First-principles data

At the DFT-PBEsol level, the beryllium cadmium selenide BeCdSe2 in Pmc21, orthorhombic (remark: without LO-TO splitting) shows a highest zone-center phonon of 519 cm⁻¹. According to DFT-r2SCAN, Cd2HgZnS4 in Cm has a lowest optical phonon at the zone centre (negative if imaginary) of 27.72 cm⁻¹. According to HSEsol, iridarsenite (IrAs2) has a theoretical band gap of 1.30 eV. As measured, it has an optical gap of 1.0 eV (298 K, approximate). At the DFT-HSE06 level, RbTl2NbSe4 in I-42m (at 1 GPa) shows a change in volume of -5.211 %. According to rVV10, Zr2TiSe3Te3 in P3m1, trigonal has an elastic constant C33 of 42.48 GPa, an elastic constant C44 of 12.70 GPa and a Poisson's ratio (Hill average) of 0.241. According to rVV10, the bismuth tin selenide Bi2SnSe5 in P1, triclinic has a formation energy of -0.18 eV per atom. At the rVV10 level, Sn2TiSe4Te2 in C2/m, monoclinic (under an applied pressure of 3 GPa) shows a longest distance from Te to its first shell of neighbours of 2.862 Å and a change in volume of -8.945 %. According to rSCAN, Hf2NbBi intermetallic in P4/mmm, tetragonal (lattice parameters set to Hf2NbSb values) has a density of states within about 0.2 eV of the Fermi level of 0.564 states/eV per atom and a mean Fermi velocity of 4.740 10⁵ m/s. According to rVV10, LuHBr in R-3m, rhombohedral has a density of states within about 0.2 eV of the Fermi level of 0.135 states/eV per atom, a shear modulus (Hill average) of 18.26 GPa, a Young's modulus (Hill average) of 47.26 GPa, an elastic constant C11 of 96.91 GPa, an elastic constant C12 of 40.22 GPa and an elastic constant C13 of 13.13 GPa. According to DFT-PBEsol, BaMgIn3 intermetallic in I-4m2, tetragonal (remark: without LO-TO splitting) has a highest zone-center phonon of 197 cm⁻¹. At the PBEsol+D3 level, InGa3Te3S in P3m1, trigonal (under an applied pressure of 1 GPa) shows a theoretical smallest direct gap of 0.392 eV. According to DFT-PBEsol, Y2Ni2Ga in Immm (+1.5% biaxial strain in the (001) plane) has a lowest optical phonon at the zone centre (negative if imaginary) of 128.3 cm⁻¹. According to DFT-r2SCAN, Pd4InGaAl4 in C2/m has a lowest optical phonon at the zone centre (negative if imaginary) of 59.45 cm⁻¹. At the AM05 level, In2Ga2PSbAs2 in Pm, monoclinic (lattice parameters set to In2Al2PSbAs2 values) shows a theoretical band gap of 0.00 eV. At the DFT-PBEsol level, the zinc cadmium phosphide ZnCd3P8 in P1, triclinic shows a static dielectric constant of 11.5. At the TPSSh level, InAlSeS in P3m1, trigonal shows a theoretical band gap of 2.10 eV. At the DFT-r2SCAN level, Y3ZnAl2 intermetallic in P4/mmm, tetragonal (lattice parameters set to Sc3ZnAl2 values) shows a theoretical band gap of 0.00 eV. According to PET-OMat-S (machine-learned potential), Ti5Cr in Cmmm has a lowest optical phonon at the zone centre (negative if imaginary) of -33.49 cm⁻¹. At the DFT-HSE06 level, RbCl2F in P4/mmm, tetragonal (+1% strain along [100], no Poisson relaxation) shows a lowest optical phonon at the zone centre (negative if imaginary) of 56.96 cm⁻¹. At the MACE-MPA-0+D3(BJ) (machine-learned potential) level, YInSe3 in P3m1 shows an elastic constant C44 of 9.18 GPa and a Poisson's ratio (Hill average) of 0.335. According to DFT-r2SCAN, KRb4CuO2Se in P4/mmm, tetragonal has a theoretical band gap of 1.18 eV. At the rev-vdW-DF2 level, LaZn3 intermetallic in Pmmn, orthorhombic (lattice parameters set to LaAl3 values) shows a theoretical band gap of 0.00 eV. According to evGW0@r2SCAN, Sc3Ga2N5 in C2/m has a theoretical smallest direct gap of 2.831 eV. At the HSEsol level, PtNiSi in P3m1 (+1.2% uniaxial strain along [1-100]) shows a theoretical band gap of 0.00 eV. In experiments on unstrained PtNiSi (P-62m), the band gap is 0 eV (metallic, no gap).